Computed values

We ran r²SCAN+rVV10 on CeI2F (P63/mmc) and found that its pressure derivative of the band gap is -11.5 meV/GPa, its calculated change in band gap per unit volumetric strain is 0.26 eV, its calculated derivative of the smallest direct gap with respect to ln V is 0.26 eV, its d(log moment)/d(log volume) is 0.03 and its incompressibility K is 22.4 GPa. When rhombohedral TcTlF6 (R-3m) is calculated with r²SCAN, the pressure derivative of the band gap is -28.2 meV/GPa, the calculated change in band gap per unit volumetric strain is 0.59 eV, the calculated derivative of the smallest direct gap with respect to ln V is 0.38 eV, the d(log moment)/d(log volume) is -0.17 and the incompressibility K is 20.8 GPa. When orthorhombic RhYO3 (Cmcm) is calculated with r²SCAN, the pressure derivative of the band gap is 6.6 meV/GPa, the calculated change in band gap per unit volumetric strain is -1.42 eV, the calculated derivative of the smallest direct gap with respect to ln V is -1.42 eV and the incompressibility K is 215 GPa. When hexagonal GdFrO2 (P63/mmc) is calculated with r²SCAN, the pressure derivative of the band gap is 12.8 meV/GPa, the calculated change in band gap per unit volumetric strain is -1.02 eV, the calculated derivative of the smallest direct gap with respect to ln V is -1.02 eV, the d(log moment)/d(log volume) is 0.02 and the incompressibility K is 80.0 GPa. We ran r²SCAN on orthorhombic PtPdS2 (Pmna) and found that its pressure derivative of the band gap is 15.7 meV/GPa, its calculated change in band gap per unit volumetric strain is -1.85 eV, its calculated derivative of the smallest direct gap with respect to ln V is -1.85 eV and its incompressibility K is 117 GPa. When cubic NiNaH3 (Pm-3m) is calculated with r²SCAN, the pressure derivative of the band gap is -37.9 meV/GPa, the calculated change in band gap per unit volumetric strain is 2.97 eV, the calculated derivative of the smallest direct gap with respect to ln V is 1.68 eV, the d(log moment)/d(log volume) is 1.07 and the incompressibility K is 78.4 GPa. When NiNaH3 (Pm-3m) is measured, the bulk modulus is 69.9 GPa (powder, 295 K, in situ synchrotron XRD on decompression). When orthorhombic CrInBa2Te5 (Cmc21) is calculated with r²SCAN+rVV10, the pressure derivative of the band gap is 32.6 meV/GPa, the calculated change in band gap per unit volumetric strain is -1.03 eV, the calculated derivative of the smallest direct gap with respect to ln V is -0.69 eV, the d(log moment)/d(log volume) is 0.36 and the incompressibility K is 31.6 GPa. When monoclinic Ta2Ba3S8 (P2/m) is calculated with r²SCAN+rVV10, the pressure derivative of the band gap is -67.0 meV/GPa, the calculated change in band gap per unit volumetric strain is 3.17 eV, the calculated derivative of the smallest direct gap with respect to ln V is 2.63 eV and the incompressibility K is 47.2 GPa.